DFT-r2SCAN run on K6ZnCdH10 in I-42m, under biaxial strain of -1% in the (001) plane finished: lattice constant a = 7.453 Å, lattice constant c = 11.49 Å, density = 2.199 g/cm³, mean distance to the nearest neighbour = 2.167 Å, shortest distance from H to its first shell of neighbours = 1.651 Å, longest distance from H to its first shell of neighbours = 2.872 Å
r2SCAN+D3(BJ) run on C4H12As10S8 in P-1, at 2 GPa finished: lattice constant a = 6.565 Å, lattice constant b = 8.754 Å, lattice constant c = 9.970 Å, density = 3.296 g/cm³, mean distance to the nearest neighbour = 1.687 Å, mean distance from the As site to its first shell of neighbours = 1.998 Å
DFT-r2SCAN run on Cd3SbBr3 in Pm-3m finished: lattice constant a = 5.843 Å, density = 5.815 g/cm³, mean distance to the nearest neighbour = 2.922 Å, shortest distance from Cd to its first shell of neighbours = 2.922 Å, longest distance from Cd to its first shell of neighbours = 2.922 Å
DFT-PBEsol run on Ir4Ni in C2/m, at 8 GPa finished: lattice constant a = 4.626 Å, lattice constant b = 2.672 Å, lattice constant c = 10.77 Å, density = 20.86 g/cm³, mean distance to the nearest neighbour = 2.593 Å, mean distance from the Ni site to its 12 nearest neighbours = 2.606 Å
DFT-HSE06 run on PbHf2ZrO7 in P21/m finished: lattice constant a = 7.019 Å, lattice constant b = 3.975 Å, lattice constant c = 11.54 Å, density = 7.997 g/cm³, mean distance to the nearest neighbour = 2.034 Å, β of the conventional cell = 98.10 °
DFT-r2SCAN run on Mn3Fe2Co2 in Fmmm finished: lattice constant a = 2.981 Å, lattice constant b = 4.183 Å, lattice constant c = 28.72 Å, density = 7.316 g/cm³, mean distance to the nearest neighbour = 2.460 Å, shortest distance from Co to its first shell of neighbours = 2.410 Å
DFT-PBEsol run on Mn2MoN in R3m finished: lattice constant a = 2.649 Å, lattice constant c = 20.54 Å, density = 8.775 g/cm³, mean distance to the nearest neighbour = 2.124 Å, shortest distance from N to its first shell of neighbours = 1.937 Å, longest distance from N to its first shell of neighbours = 1.974 Å
DFT-r2SCAN run on ordered YP0.8Sb0.2 in R-3m finished: lattice constant a = 4.060 Å, lattice constant c = 50.73 Å, density = 4.749 g/cm³, mean distance to the nearest neighbour = 2.855 Å
HSE06+D3 run on CCl4 (carbon tetrachloride) in C2/c, pressure: 8 GPa finished: lattice constant a = 9.634 Å, lattice constant b = 4.646 Å, lattice constant c = 9.134 Å, density = 2.831 g/cm³, mean distance to the nearest neighbour = 1.741 Å, mean distance from the Cl site to its first shell of neighbours = 1.741 Å
r2SCAN+D3(BJ) run on ZrTi2SnSe8 in P2 finished: lattice constant a = 6.104 Å, lattice constant b = 7.423 Å, lattice constant c = 6.374 Å, density = 5.391 g/cm³, mean distance to the nearest neighbour = 2.587 Å, β of the conventional cell = 90.32 °
DFT-r2SCAN run on In2Au4BiSb in Amm2 finished: lattice constant a = 16.79 Å, lattice constant b = 3.966 Å, lattice constant c = 10.78 Å, density = 12.48 g/cm³, mean distance to the nearest neighbour = 2.835 Å, shortest distance from In to its first shell of neighbours = 2.843 Å
DFT-r2SCAN run on Zr2PdCu in P4/mmm finished: lattice constant a = 3.333 Å, lattice constant c = 6.449 Å, density = 8.170 g/cm³, mean distance to the nearest neighbour = 2.842 Å, shortest distance from Pd to its first shell of neighbours = 2.883 Å, longest distance from Pd to its first shell of neighbours = 3.333 Å
DFT-PBEsol run on Co3AgCu3 in Imm2 finished: lattice constant a = 2.569 Å, lattice constant b = 3.452 Å, lattice constant c = 18.53 Å, density = 9.605 g/cm³, mean distance to the nearest neighbour = 2.461 Å
DFT-r2SCAN run on TiPo in P63/mmc finished: lattice constant a = 3.824 Å, lattice constant c = 7.446 Å, density = 9.047 g/cm³, mean distance to the nearest neighbour = 2.888 Å [measured: a = 3.992, c = 6.569 Å]
DFT-HSE06 run on In2AlPAs2 in P3m1 finished: lattice constant a = 4.162 Å, lattice constant c = 20.46 Å, density = 4.733 g/cm³, mean distance to the nearest neighbour = 2.516 Å, shortest distance from Al to its first shell of neighbours = 2.447 Å, longest distance from Al to its first shell of neighbours = 2.516 Å
DFT-r2SCAN run on Cd3Sn2Se2Te3 in C2/m, under biaxial strain of +0.75% in the (001) plane finished: lattice constant a = 14.29 Å, lattice constant b = 4.359 Å, lattice constant c = 10.51 Å, density = 6.583 g/cm³, mean distance to the nearest neighbour = 2.875 Å, shortest distance from Cd to its first shell of neighbours = 2.831 Å